Computed values

NbTaSe₈ in No. 89 / AM05 / ΔEf -0.55 eV per atom
Mg₈SeTe₇ in No. 25 / PBEsol / ΔEf -0.86 eV per atom
TiV3Co4Si4 in Pm / PET-OMat-S (machine-learned potential) / ΔEf -0.65 eV per atom
PbBe₃S₄ in No. 215 / PBEsol+D3(BJ) / ΔEf -0.67 eV per atom
Ag5Sn2 in P-1 / r2SCAN / ΔEf 0.07 eV per atom
IrSr₆O in No. 162 / r2SCAN / ΔEf -0.70 eV per atom
Zn₂Mg₂HgSeTe₄ in No. 8 / LDA (remark: doubtful: it includes the strain energy of another functional's geometry) / ΔEf -0.48 eV per atom
C₄H₁₀N₂O₄ in No. 14 / LDA (remark: doubtful: it includes the strain energy of another functional's geometry) / ΔEf -0.84 eV per atom; vs measured: formation enthalpy -528.4 kJ/mol for C2H5NO2, or -0.5476 eV/atom (298.15 K, Active Thermochemical Tables evaluation)
CsLaPb2O6 in P4/mmm / PBEsol / ΔEf -1.67 eV per atom
GaMn₄Si₃ in No. 146 / PBEsol / ΔEf -0.41 eV per atom
Ru₉Hf₂Sc in No. 166 / PBEsol / ΔEf -0.13 eV per atom
Zn₂GeSiAs₄ in No. 121 / LAK (remark: doubtful: it includes the strain energy of another functional's geometry) / ΔEf -0.22 eV per atom
TiCaN₂O₈ in No. 147 / HSE06 (remark: doubtful: it includes the strain energy of another functional's geometry) / ΔEf -1.19 eV per atom
Al₆Cu₂CoIr in No. 164, P-3m1 ordering, 0% unlike pairs / PBEsol / ΔEf -0.49 eV per atom
Al₄Cu₂NiRh in No. 44 / SevenNet-l3i5 (machine-learned potential) (remark: doubtful: it relaxed to a cell whose proportions differ from the given one's by over 8%) / ΔEf -0.58 eV per atom
GaAu₃Ba in No. 107 / vdW-DF3-opt2 (remark: doubtful: it includes the strain energy of another functional's geometry) / ΔEf -0.57 eV per atom
CdBa₅ in No. 12 / SOGGA / ΔEf -0.08 eV per atom
Mn₂CSb in No. 194 / r2SCAN / ΔEf 0.08 eV per atom
Sn₃AuPd₅ in No. 193 / r2SCAN / ΔEf -0.45 eV per atom
Au2FeGeSe4 in Pmn21 / r2SCAN (remark: not the ground state; doubtful: it includes the strain energy of another functional's geometry) / ΔEf -0.13 eV per atom
Ni₂PdZrSi₄ in No. 6 / PBEsol / ΔEf -0.58 eV per atom
Np₂Se₅ in No. 137 / r2SCAN (remark: doubtful: it includes the strain energy of another functional's geometry) / ΔEf -1.37 eV per atom
Nb₂TaTi₃GeSi₂ in No. 46 / PET-OMAD-S (machine-learned potential) / ΔEf -0.68 eV per atom
Mn3HgS2Se2 in R3m / r2SCAN / ΔEf -0.76 eV per atom
BaGa2O4 in Pnma / PBEsol / ΔEf -2.13 eV per atom
AlGaInS₃ in No. 8 / rev-vdW-DF2 / ΔEf -0.76 eV per atom
Ag₂GeSSe₂ in No. 36 / HSE06 / ΔEf -0.29 eV per atom
GaCr₆Ge in No. 200 / MACE-MPA-0 (machine-learned potential) / ΔEf -0.09 eV per atom
TaNbCo2Si4 in P-4m2 / AM05 / ΔEf -0.42 eV per atom
Sn₂TaTi₃ in No. 164 / revTPSS (remark: doubtful: it includes the strain energy of another functional's geometry) / ΔEf -0.40 eV per atom
Sr₆CSeCl₆ in No. 123 / SevenNet-0 (machine-learned potential) / ΔEf -1.92 eV per atom
Zn₂AuAg₃O₈ in No. 2 / PBEsol / ΔEf -0.41 eV per atom